Computed values

formula; space group; case; functional; remark; result; observed
BiO4Se2Y3; Amm2, No. 38; -; SevenNet-l3i5 (machine-learned potential); -; "isotropic shear modulus μ (Hill approximation) 18.37 GPa; modulus of elasticity (Hill average) 51.14 GPa; highest Γ-point phonon frequency of the simulation cell 559.8 1/cm; E_mix (ref. Bi2O2Se and Y2O2Se, both I4/mmm) 6.154 meV/atom; Hill-averaged Poisson ratio 0.392; polycrystalline longitudinal elastic wave velocity vl 4.051 km/s"; -
B8Fe7Mn; Cm, No. 8; -; PET-OMat-S (machine-learned potential); -; "shear sound speed (polycrystalline) 4.618 km/s; Debye temperature (elastic) 762.6 K"; -
W2V2S5Te3; Pm; -; DFT-LDA; -; near-Fermi-level density of states (DOS, window half-width ≈ 0.4 eV) 0.561 states/eV per atom; -
AgCu3S2Se4Si2; P1, No. 1; -; HSE; -; formation energy per atom -0.4 eV/atom; -
SrCuSF; P4/nmm; (100) surface, 5.8 Å film; r²SCAN; -; computed bandgap energy 1.0 eV; bulk SrCuSF (P4/nmm): band gap 3.1 eV
GeIr2Pb; Pmc21, No. 26; -; r²SCAN; -; "theoretical density 14.73 g/cm3; mean nearest-neighbour distance 2.488 Å; a-axis length 3.807 Å; cell length b 6.926 Å; length of lattice vector c 5.679 Å; mean Ge–neighbor distance (6 nearest neighbors) 2.673 Å"; -
LaOPTi; P4/nmm, No. 129; Y-for-La substitution (Y_La), 1/8 substitution; HSE; doubtful: it includes the strain energy of another functional's geometry; substitutional energy 0.0 eV; -
Y4Se3S; Pm-3m; -; HSE; -; near-Fermi-level density of states (DOS, window half-width ≈ 0.4 eV) 0.437 states/eV per atom; -
CoSc4; I4/m, No. 87; -; HSE; doubtful: it includes the strain energy of another functional's geometry; formation energy per atom -0.1 eV/atom; -
NiWO4; P2/c; -; GGA-PBEsol; not the ground state; formation energy per atom -1.7 eV/atom; formation enthalpy -270.9 kcal/mol (298 K)
Pb3Se2SnTe2; R3m, No. 160; neutral Te vacancy defect (Vac_Te) (next to 6 Pb), 32-atom supercell, elemental reference states; PET-MAD-S 1.6 (machine-learned potential); -; formation enthalpy 2.2 eV; -
Sb4SeTe5(100) slab; Imm2, No. 44; d_slab = 6.5 Å; r2SCAN+D4; -; near-Fermi-level density of states (DOS, window half-width ≈ 0.2 eV) 0.385 states/eV per atom; -
SSb2SeTe; Pm, No. 6; -; PET-OMat-S+D3(BJ) (machine-learned potential); -; "isotropic shear modulus μ (Hill approximation) 17.00 GPa; modulus of elasticity (Hill average) 42.93 GPa; Hill-averaged Poisson ratio 0.263"; -
delafossite silver indium oxide; -; Rh-for-In substitution (Rh_In), 1/7 substitution; HSE; -; "computed largest Eg near the Fermi energy 1.635 eV; computed ε(lowest unoccupied) − ε(highest occupied) 1.635 eV"; undoped AgInO2 (R-3m): band gap 2.0 eV
PPd8Si2; P-1, No. 2; neutral Pd on the Si site (Pd_Si), 33-atom supercell; GGA-PBEsol; -; near-Fermi-level density of states (DOS, window half-width ≈ 0.4 eV) 0.435 states/eV per atom; -
ScAg2InO4; P-3m1; -; SevenNet-0 (machine-learned potential); -; formation energy per atom -1.7 eV/atom; -
Ge2Hf2Ti; P4/mbm, No. 127; neutral N in an interstitial position (N_i), 30-atom supercell, elemental reference states; optB88-vdW; -; formation enthalpy -3.6 eV; -
C38-type manganese aluminum germanide; -; -; r2SCAN+rVV10; -; "near-Fermi-level density of states (DOS, window half-width ≈ 0.4 eV) 0.335 states/eV per atom; DOS spin polarization near EF 33.68 %; largest single-site spin moment (m_max) 2.581 μB"; ordered moment 1.4 μB (powder, for Mn, neutron diffraction)
CGe6Si; P1, No. 1; neutral C vacancy defect (Vac_C), 32-atom supercell, elemental reference states; BEEF-vdW; doubtful: it includes the strain energy of another functional's geometry; formation enthalpy -1.7 eV; -
D022 TiAl3; I4/mmm; In substituting for Ti, 1 in 16; PET-OMat-S (machine-learned potential); -; substitutional energy 2.8 eV; -
Ru2Ta; I41/amd, No. 141; -; GGA-PBEsol; -; formation energy per atom -0.2 eV/atom; -
S8TaV2W; P-6m2, No. 187; neutral S vacancy defect (Va_S) (site 4 of 4), 36-atom supercell, elemental reference states; HSE06+D3(BJ); doubtful: it includes the strain energy of another functional's geometry; formation enthalpy 4.3 eV; -
Pt5Se7Te3; Cm, No. 8; -; rev-vdW-DF2; -; near-Fermi-level density of states (DOS, window half-width ≈ 0.4 eV) 0.323 states/eV per atom; -
CoIr4Ru4; -; (100) film, around 8 Å in thickness, indices relative to the ordered structure's axes, outermost Ir exchanged for Pt; GGA-PBEsol; -; "mean nearest-neighbour distance 2.577 Å; height difference Δz between the highest and lowest atoms 6.528 Å; substituent–host nearest-neighbor distance in the film 2.604 Å"; -